Computed values

Calculations on cubic Ba2BiTaO6 (uniaxial strain ∥ [001]: +2%) with DFT-PBE yield an elastic strain energy of 3.933 meV atom⁻¹ and a σ (uniaxial, tension positive) of 3.961 GPa.
Calculations on In2BN3 (P3m1) with PET-OMAD-S (machine-learned potential) yield a volume of 12.3 Å³ per atom.
Calculations on InS (Pm-3m) with revPBE yield a D(E) averaged from about 0.2 eV below to about 0.2 eV above EF of 0.246 states/eV per atom and a ⟨vF⟩ of 10.78 10⁵ m/s.
With DFT-PBEsol, we obtain for Hf4Al2CN (P-3m1) a D(E) averaged from about 0.2 eV below to about 0.2 eV above EF of 0.350 states/eV per atom.
Calculations on a sheet of MgSnS2 with DFT-PBE yield a heat of formation of -0.72 eV/atom.
With DFT-PBE, we obtain for Sn2Si5C2Ge5 (R3m) (uniaxial strain ∥ [0001]: -1%) a mean lateral strain ε_lat of 0.189 %.
Calculations on BaCaTi2O6 (Fm-3m) (on the lattice of BaSrTi2O6) with HSE03 yield a calculated smallest valence-to-conduction band gap at the same k-point of 2.944 eV.
Calculations on SnGeSi2O8 (P1) with PET-OMAD-S (machine-learned potential) yield a volume of 17.7 Å³ per atom.
With PET-OMat-S (machine-learned potential), we obtain for LaAlTa2S8 (Cm) (-3% (001) biaxial strain) an elastic strain energy of 13.36 meV atom⁻¹ and a direction-averaged in-plane stress σip (positive for tension) of -2.901 GPa.
As measured, NaCoF4 (Pbcn) has a = 4.965, b = 5.516, c = 10.8 Å (Guinier X-ray powder diffraction, on the paper's own axes). Calculations on NaCoF4 (Pbcn) with PBE+U yield a unit cell dimension a of 5.024 Å, a cell parameter along the b axis of 5.666 Å and a cell parameter along the c axis of 10.95 Å.
With DFT-r2SCAN, we obtain for NiMoP2 (P63/mmc) (uniaxial strain ∥ [0001]: +2.4%) (remark: without LO-TO splitting) a highest optical phonon frequency at Γ of 394 cm⁻¹.
With DFT-PBE, we obtain for CdPb4Se5 (I-4m2) a me* of 0.61 m₀.
Calculations on cubic TaC (-1% (001) biaxial strain) with PET-OMat-S (machine-learned potential) yield a lowest optical phonon frequency at Γ (imaginary shown as negative) of 502.8 cm⁻¹.
Calculations on CdMn2ZnTe4 (R3m) (uniaxial strain ∥ [11-20]: -0.8%) with PW91 yield a hole effective mass mh* harmonically averaged over directions of 0.205 m₀ and a highest spin moment of any atom of 4.713 μB.
As measured, ZrSe3 (P21/m) has a = 5.415, b = 3.753 Å (monoclinic quasi-1D ZrSe3, 300 K, powder XRD, on the paper's own axes). With r2SCAN+D3(BJ), we obtain for ZrSe3 (P21/m) a unit cell dimension a of 5.426 Å, a cell parameter along the b axis of 3.759 Å, a cell parameter along the c axis of 9.475 Å, a mass per unit volume of 5.687 g/cm3, a mean NN distance of 2.540 Å and a lattice angle β of the conventional cell of 97.45 degrees.
With DFT-PBE, we obtain for HfZrSi2O8 (I-4m2) (+3% uniaxial strain along [001]) a mean lateral strain ε_lat of -0.935 %.